Calculated properties

formula	space group	case	functional	remark	result	expt.
PtSe₄	P2₁/c, #14	two-dimensional crystal, 2-layer-thick film	r2SCAN+D3(BJ)	-	density of states within about 0.2 eV of the Fermi level 0.294 states/eV per atom	-
PdAgF₆	P1̄, #2	substitutional oxygen impurity at the fluorine site (site 1 of 6), 1 in every 36 substituted	LDA	doubtful: the average over energy may be far from the value at the Fermi level itself, and can even change the other way	density of states within about 0.4 eV of the Fermi level 0.582 states/eV per atom	-
RuAl2	Fddd	Lu substituting for Ru, 1 in 8	PBEsol+DMFT	-	largest lasting moment of a d shell in the paramagnet 0.068 μB; largest instantaneous moment of a d shell 1.431 μB	-
KHBr2	P63/mmc	(11-20) surface, 10.2 Å film	HSEsol	-	electron affinity 1.74 eV	-
Cd₂Zn₂S₃Se	Fmm2, #42	substitutional arsenic impurity at the sulfur site (site 2 of 2), 1 in every 12 substituted	r²SCAN	-	net spin moment of the cell 1 μB; largest spin moment on one atom 0.327 μB	-
La₂Pt₆Zn	P3̄m1, #164	-	HSE06	-	calculated band gap 0.00 eV	-
IrSi	P21/c	(100) surface, 12.6 Å film	MACE-MPA-0 (machine-learned potential)	-	surface energy 1.67 J/m2	-
Co₅Al₄Ge	P4/mmm, #123	substitutional gold impurity at the cobalt site (site 2 of 3), 1 in every 20 substituted	N12	doubtful: it includes the strain energy of another functional's geometry	substitution energy 1.77 eV	-
Cu₄ZnAl₃	Pmma, #51	neutral copper monovacancy (site 1 of 2), supercell size: 32 atoms	PBEsol	-	density of states within about 0.4 eV of the Fermi level 0.229 states/eV per atom	-
GaAlNAs	P2221	(110) surface, 3.6 Å film	r2SCAN+rVV10	-	electron affinity 3.16 eV	-
GaAl6P4As3	Imm2	C substituting for P (site 2 of 2), 1 in 8	r²SCAN	-	substitution energy 2.56 eV	-
ZrTa2SiC4	P3m1	-	r²SCAN	-	calculated band gap 0.00 eV	-
RbAgHgSe₂	C2/m, #12	(010) surface plane, 8.8 Å thick film	LDA	-	ionization energy 4.22 eV	-
Sr₃Au₄Cu₂	C2/m, #12	substitutional zinc impurity at the copper site, 1 in every 6 substituted	HSE06	-	density of states within about 0.4 eV of the Fermi level 0.344 states/eV per atom	-
perovskite ZnGeO₃	Pnma, #62	(100) surface plane, 7.6 Å thick film	HSE06	-	electron affinity 4.40 eV	-
Li2AlGaTe4	Pc	-	PBE0	-	calculated band gap 3.27 eV	-
K₂HgTe₂	C2/m, #12	(010) surface plane, 7.0 Å thick film	HISS	-	calculated smallest direct gap 2.953 eV	-
Sr2Au4AgZn3	P-4m2	neutral Au vacancy (site 3 of 3), 30-atom cell	r2SCAN+SOC	-	density of states within about 0.4 eV of the Fermi level 0.378 states/eV per atom	-
Fe3CoPtNi3	Pmm2	-	PBEsol	-	net moment 1.49 μB/atom	-
BiIn2SbTe6	Pm	sheet, 1 layer	HSE06+D3	-	electron affinity 4.45 eV	-
ErOs₂Si₂	I4/mmm, #139	-	PBEsol	-	volume 16.4 Å³/atom	volume = 16.31 Å³/atom (diffraction)
CrB-type NiB	-	substitutional oxygen impurity at the boron site, 1 in every 12 substituted	HSE06	-	density of states within about 0.4 eV of the Fermi level 0.219 states/eV per atom	-
Y₂Ir₃Ga	P6₃/mmc, #194	-	PET-MAD-S 1.6 (machine-learned potential)	-	elastic constant C44 44.42 GPa; Poisson's ratio (Hill average) 0.313; longitudinal speed of sound in a polycrystal 4.394 km/s; transverse speed of sound in a polycrystal 2.291 km/s; elastic Debye temperature 292.1 K	-
Hf₂NbC₃	P3̄m1, #164	substitutional titanium impurity at the niobium site, 1 in every 4 substituted	rev-vdW-DF2	doubtful: it includes the strain energy of another functional's geometry	substitution energy -0.49 eV	-
YbCeSe₃	Cmcm, #63	(110) surface plane, 7.6 Å thick film	HSE06	doubtful: this k-mesh is coarse for a metal	ionization energy 5.02 eV	-
Ni₆In₂SnSb	P6̄m2, #187	neutral antimony antisite on the indium site, 30-atom host supercell, chemical potentials taken from the elemental phases	MACE-MPA-0 (machine-learned potential)	-	defect formation energy -0.43 eV	-
SrLa₄Pt₄	I4/m, #87	-	PBEsol	-	bulk modulus 54 GPa	-
WVO₄	P4̄2₁m, #113	substitutional niobium impurity at the tungsten site, Nb doping level: 25%	SCAN	-	density of states within about 0.4 eV of the Fermi level 0.272 states/eV per atom; spin polarisation near the Fermi level 73.46 %; largest spin moment on one atom 2.149 μB	-
CaAg₂GeF₈	Cmmm, #65	(010) surface plane, 11.4 Å thick film	r²SCAN	-	electron affinity 3.99 eV	-
La₆SnP₂Se₃	P1̄, #2	substitutional tellurium impurity at the selenium site (site 1 of 2), 1 in every 9 substituted	HSE06	doubtful: it includes the strain energy of another functional's geometry	substitution energy 0.98 eV	-
MgLu₂B₆	P6/mmm, #191	-	PET-MAD-S 1.6 (machine-learned potential)	-	energy of formation -0.59 eV/atom	-
W₃SnS₇Se	P3m1, #156	-	r2SCAN+rVV10	-	density of states within about 0.4 eV of the Fermi level 0.048 states/eV per atom	-